Simulation summary

Hg3CdTe4 in P-43m by AM05 => atomic volume 34.8 Å³/atom
GeSb2S2Te2 in R3m by LDA => atomic volume 25.4 Å³/atom
InGa2P3 in No. 156, (0001) in-plane biaxial strain of -0.8% by SG4 => atomic volume 21.4 Å³/atom
Ca2CuIn in No. 123 by GGA-PBEsol => atomic volume 24.3 Å³/atom
Rh3Pt in No. 221 by TM => atomic volume 14.0 Å³/atom
NbOsAs in No. 216 by MACE-MPA-0 (machine-learned potential) => atomic volume 18.2 Å³/atom
CaPdAg4 in No. 216, (111) in-plane biaxial strain of -0.5% by GGA-PBEsol => atomic volume 18.5 Å³/atom
PbMn2I6 in No. 12 by optB88-vdW => atomic volume 37.1 Å³/atom
Al4N3P in No. 215, under 4 GPa by PET-OMat-S (machine-learned potential) => atomic volume 12.5 Å³/atom
Ti2MoSi in No. 40 by HSEsol => atomic volume 14.5 Å³/atom
Pd3PtTe4 in No. 12 by PET-MAD-S 1.6 (machine-learned potential) => atomic volume 22.0 Å³/atom
In2AlGaS4 in No. 1 by GGA-PBEsol => atomic volume 23.1 Å³/atom
Ba2Al3Ag in No. 166 by N12 => atomic volume 24.9 Å³/atom
ScIrGa2 in No. 63, +3% [010] uniaxial strain by LDA => atomic volume 16.2 Å³/atom
TiP-type ZrAs in No. 194, under 10 GPa by GGA-PBEsol => atomic volume 18.6 Å³/atom; vs observed: ZrAs (P63/mmc) at ambient pressure: volume 20.16 Å³/atom (diffraction)
Mg2GeO4 in Fd-3m, +2% biaxial strain in the (001) plane by r²SCAN => atomic volume 10.3 Å³/atom; vs observed: unstrained Mg2GeO4 (Fd-3m): volume 10.01 Å³/atom (diffraction)
Cu2C in No. 225 by HSE => atomic volume 10.1 Å³/atom
Nb2Pt in No. 140, under 12 GPa by AM05 => atomic volume 16.5 Å³/atom
Cu2SnTe3 in No. 8 by GGA-PBEsol => atomic volume 28.0 Å³/atom
TiSiO4 in No. 82, (001) in-plane biaxial strain of +3% by MS-B86bl => atomic volume 21.1 Å³/atom
MgYScPt2 in No. 119, (001) in-plane biaxial strain of +0.5% by HSE => atomic volume 20.9 Å³/atom
trigonal Se, (0001) in-plane biaxial strain of -3% by r²SCAN+D3(BJ) => atomic volume 25.8 Å³/atom; vs observed: unstrained Se (P3121): volume 26.10 Å³/atom (diffraction)
Cs4GaI5 in I4 by GGA-PBEsol => atomic volume 51.4 Å³/atom
Ag3Ga in Pm-3m, +0.8% biaxial strain in the (111) plane by GGA-PBEsol => atomic volume 16.5 Å³/atom